Calculations on TiV2SiC4 (P3m1, no. 156) with HSE06 yield a ΔEf of -0.07 eV/atom.
Calculations on Li2ZnSiS2Te2 (C2) with HSE06 yield a calculated Eg (direct) of 2.711 eV.
Calculations on ordered Zr0.75Ti0.25S2 (R-3m, no. 166) with PBEsol yield a mixing energy relative to TiS2 and ZrS2 in the Fd-3m structure of 10.80 meV per atom.
With PBEsol, we obtain for CdSiAs2 (P-4m2) a compression modulus of 65 GPa.
Calculations on RhGe2 (Pnnm) with r2SCAN+rVV10 (remark: doubtful: it includes the strain energy of another functional's geometry) yield a ΔEf of -0.29 eV/atom.
In experiments on Zr2Al (phase not stated), the band gap is 0 eV (metallic, no gap). Calculations on Zr2Al (I4/mmm, no. 139) with PBEsol yield a calculated bandgap of 0.00 eV.
With SCAN+rVV10, we obtain for ZrMoSe2Te2 (P3m1, no. 156) a ΔEf of -0.67 eV/atom.
Calculations on Sr6S5Te (C2/m, no. 12) with PBEsol yield an average volume per atom of 28.1 A^3/atom.
Calculations on ordered Ta0.5Nb0.5MoC (P3m1, no. 156) with r2SCAN yield an average volume per atom of 13.2 A^3/atom.
With rVV10, we obtain for InGeS3 (P-31m) a second-order elastic constant C13 of 27.49 GPa, a second-order elastic constant C33 of 60.76 GPa, a second-order elastic constant C44 of 21.68 GPa, an isotropic Poisson ratio (VRH) of 0.276, a polycrystalline P-wave velocity of 4.510 km s⁻¹ and a transverse sound velocity vt of the polycrystalline aggregate of 2.508 km s⁻¹.
With r2SCAN, we obtain for PdAuNiSn (P3m1, no. 156) a ΔEf of -0.05 eV/atom.
With TPSS, we obtain for TaIrSi (F-43m, no. 216) ((001) plane strained biaxially by -2.25%, remaining dimensions unchanged) a strain energy of 28.22 meV per atom and an average of the two in-plane principal stresses (tension taken as positive) of -12.17 GPa.
In experiments on unstrained NaBr (NaCl structure, Fm-3m), the band gap is 7.5 eV. Calculations on rock-salt sodium bromide (Fm-3m, no. 225) (under uniaxial strain of +2% in the [110] direction) with GW (G0W0@PBE) yield a calculated Eg (direct) of 6.664 eV.
In experiments on unstrained KBe2BO3F2 (R32), the refractive index is 1.4044 (at 400 nm, along c). Calculations on KBe2BO3F2 (R32, no. 155) (under biaxial strain of -0.75% in the (10-10) plane) with r2SCAN yield a lowest optical phonon frequency at Γ (imaginary shown as negative) of 79.67 1/cm, an ε∞ (isotropic average) of 2.157 and a directionally averaged long-wavelength refractive index of 1.468.
Calculations on Nb6IrPd (I4/mmm, no. 139) with PBEsol yield a ΔEf of -0.20 eV/atom.
Calculations on WMo2S5Te (P3m1) with HSE06+D3(BJ) yield a calculated Eg (direct) of 1.370 eV and a hole effective mass mh* harmonically averaged over directions of 0.790 m₀.